* Sc6RuTe2 (space group P31m), substitutional I on the Te site (I_Te), substitution level 1/6: r²SCAN lattice constant a 7.754 Å, lattice parameter c 3.826 Å, ⟨d⟩ from the doped site to its 9 NNs 3.084 Å, relative change in volume per atom 0.184 %
* ScPd7As2 (100) surface (space group I4/mmm), film 8.0 angstroms in thickness: GGA-PBEsol electronic density of states near the Fermi level (within about 0.2 eV) 0.410 states/eV per atom
* orthorhombic strontium stannate (001) surface (space group Pnma), film 5.7 angstroms in thickness: r²SCAN IP 5.22 eV [experiment: SrSnO3 (Pnma): ionisation energy 7.923 eV (film, 11 nm, in situ UPS)]
* BaMoSbO6 (space group P312): r2SCAN+D3(BJ)-ATM volume per atom 15.5 A^3/atom
* HfAgCuIn (110) surface (space group F-43m), film 9.2 angstroms in thickness: r2SCAN+SOC (remark: doubtful) electronic density of states near the Fermi level (within about 0.2 eV) 0.516 states/eV per atom
* MgZrZn2 (110) surface (space group P4/mmm), film 6.5 angstroms in thickness: LDA (remark: doubtful: it includes the strain energy of another functional's geometry) γ_surf 1.65 J/m2
* SrRh6As4 (space group P-6m2), substitutional Bi on the As site (Bi_As) (9-fold site), substitution level 1/12: GGA-PBEsol substitution energy 1.98 eV
* LiAlO2 (lithium metaaluminate) (space group I4_1/amd), (110) surface, film 5.5 angstroms in thickness: HSE electron affinity (EA) 1.65 eV
* ScNi2Si (space group P6_3/mmc), neutral Si antisite on the Ni site (Si_Ni), 32-atom simulation cell: r²SCAN electronic density of states near the Fermi level (within about 0.4 eV) 0.427 states/eV per atom
* RbHS (space group R3m), neutral Rb vacancy, 36-atom cell, from the pure elements: optPBE-vdW (remark: doubtful: it includes the strain energy of another functional's geometry) formation energy E_f 3.68 eV
* LiSbF6 (space group R-3), Hg substituting for Li, 1 in 4: r2SCAN+D4 net spin magnetisation per cell 1 Bohr magnetons, highest spin magnetic moment among all atomic sites 0.372 Bohr magnetons
* MoSi2-type Ti2Pd, substitutional Sc on the Ti site (Sc_Ti), substitution level 1/18: GGA-PBEsol electronic density of states near the Fermi level (within about 0.4 eV) 0.779 states/eV per atom